Calculated properties

orthorhombic KTiOTe (Pmm2), -1% biaxial strain in the (010) plane; PBE; mean atomic volume: 27.3 Å^3/atom
2H-tungsten diselenide (P6₃/mmc), +2.4% biaxial strain in the (0001) plane; PBE+D3(BJ); mean atomic volume: 20.6 Å^3/atom [experiment: unstrained WSe2 (P63/mmc): volume 20.26 Å³/atom (diffraction)]
monoclinic WMo₂VTe₈ (Pm), -1.2% biaxial strain in the (001) plane; r2SCAN+rVV10; mean atomic volume: 25.1 Å^3/atom
tetragonal NaInTe₂ (I4/mcm); PBEsol; mean atomic volume: 29.9 Å^3/atom [experiment: volume 31.53 Å³/atom (diffraction)]
trigonal CoCuSnBi (P3m1); PBE; mean atomic volume: 19.3 Å^3/atom
Sn2GeSi3N8 (Pm), -3.6% uniaxial strain along [001]; PBE; mean atomic volume: 12.7 Å^3/atom
cubic Y₂Mn₂O₇ (Fd3̄m); PET-OMat-S+D3(BJ) (machine-learned potential); mean atomic volume: 11.3 Å^3/atom [experiment: volume 11.06 Å³/atom (298 K, diffraction)]
marcasite-type osmium diphosphide (Pnnm); PET-MAD-S 1.6+D3(BJ) (machine-learned potential); mean atomic volume: 14.5 Å^3/atom [experiment: volume 14.45 Å³/atom (120 K, diffraction)]
trigonal ordered Ga₀.₅Al₀.₅N (P3m1), P3m1 order with 50% unlike pairs; PET-MAD-S 1.6 (machine-learned potential); mean atomic volume: 10.9 Å^3/atom
B2 HfRu (Pm3̄m); r2SCAN; mean atomic volume: 16.9 Å^3/atom [experiment: volume 16.77 Å³/atom (diffraction)]
orthorhombic ordered Ni₂Ge₀.₂₅Si₀.₇₅ (Imm2), at 4 GPa; GFN1-xTB (tight binding); mean atomic volume: 11.9 Å^3/atom
hexagonal ruthenium(III) bromide (P6₃/mcm), -2.4% biaxial strain in the (0001) plane; r2SCAN+D3(BJ); mean atomic volume: 25.1 Å^3/atom [experiment: unstrained RuBr3 (P63/mcm): volume 26.69 Å³/atom (293 K, diffraction)]
tetragonal BaSrZr₂O₆ (P4/mmm); PBEsol; mean atomic volume: 14.4 Å^3/atom
Cd2HfZrO6 (Fm-3m); r2SCAN; mean atomic volume: 13.6 Å^3/atom
orthorhombic Ba₂Zn₃O₅ (Immm), at 4 GPa; PET-OMAD-S (machine-learned potential); mean atomic volume: 13.6 Å^3/atom
rhombohedral CaGa₂ (R3̄m); PBEsol; mean atomic volume: 24.2 Å^3/atom
orthorhombic NaYZr₂O₆ (Amm2), at 6 GPa; PBE; mean atomic volume: 13.6 Å^3/atom
defect chalcopyrite cadmium gallium telluride; PET-OMAD-S (machine-learned potential); mean atomic volume: 31.3 Å^3/atom [experiment: volume 31.32 Å³/atom (diffraction)]
cubic Laves phase ScAl₂; PBEsol; mean atomic volume: 17.8 Å^3/atom
tetragonal TaVRu₂ (P4/mmm); r2SCAN; mean atomic volume: 14.6 Å^3/atom
Hg4Sb (R-3m); PBE; mean atomic volume: 27.1 Å^3/atom
Te2SeO9 (P-3m1); PET-OMat-S (machine-learned potential); mean atomic volume: 13.5 Å^3/atom
ScZrMnCo (P4mm); PET-OMat-S (machine-learned potential); mean atomic volume: 16.0 Å^3/atom
trigonal GeTiO₄ (P312), -1% biaxial strain in the (0001) plane; rigid-ion Morse (force field) (remark: doubtful); mean atomic volume: 21.8 Å^3/atom
tetragonal La₂FeScO₆ (P4/mmm); PBEsol; mean atomic volume: 12.0 Å^3/atom
Ga2AlN3 (P3m1), -1% uniaxial strain along [11-20]; PET-OMat-S (machine-learned potential); mean atomic volume: 11.3 Å^3/atom
Na3AlCSe (Ima2); PBEsol; mean atomic volume: 19.9 Å^3/atom
orthorhombic ZrWO₅ (Pmm2), at 20 GPa; PET-MAD-S 1.6 (machine-learned potential); mean atomic volume: 11.7 Å^3/atom
S (Pm-3m); vdW-DF-C09; mean atomic volume: 16.9 Å^3/atom [experiment: S (Fddd): volume 26.15 Å³/atom (293 K, diffraction)]
trigonal Sc₂GaN₃ (P3̄m1); LAK; mean atomic volume: 11.0 Å^3/atom
SrTiO3 (P4mm); PET-OMat-S (machine-learned potential); mean atomic volume: 12.3 Å^3/atom [experiment: SrTiO3 (Pm-3m): volume 11.85 Å³/atom (diffraction)]
hexagonal protactinium nitride (P6₃mc); PBEsol; mean atomic volume: 17.8 Å^3/atom